First-principles data

Task: estimate the r2SCAN meta-GGA result for Y4Sb2Te3 (P-43m) (at 2 GPa).
Answer: calculated band-gap energy 0.00 eV

Task: estimate the LAK result for RuNiAl₂ (P4/mmm) (+2% biaxial strain in (110), no Poisson relaxation).
Answer: calculated band-gap energy 0.00 eV

Task: estimate the HSE06 hybrid DFT result for YVSe₂Te₂ (P-6m2).
Answer: calculated band-gap energy 0.00 eV

In experiments on Cu2O (Pn-3m), the band gap is 2.1 eV (cuprite).
Q: What does HSE06 hybrid DFT give for cuprite (cuprous oxide)?
A: The calculated band-gap energy is 2.10 eV.

As measured, WSeS (P3m1) has an optical gap of 1.84 eV (film, 1 layer, photoluminescence band centre).
Q: What does DFT-LDA give for WSeS (P-3m1)?
A: The calculated band-gap energy is 0.81 eV.

In experiments on AgCl (phase not stated), the band gap is 3.3 eV (single crystal, 4.2 K, indirect).
Q: What does PBE+D3(BJ) give for AgCl (F-43m)?
A: The calculated band-gap energy is 1.29 eV.

Q: What does GW (G₀W₀@PBE) give for W2S3Se (P3m1) (-1.2% biaxial strain in the (0001) plane)?
A: The calculated band-gap energy is 1.28 eV.

Q: What does HSE06@PBE give for LuTlPI (R3m) (-3.6% biaxial strain in (0001), no Poisson relaxation)?
A: The calculated band-gap energy is 2.20 eV.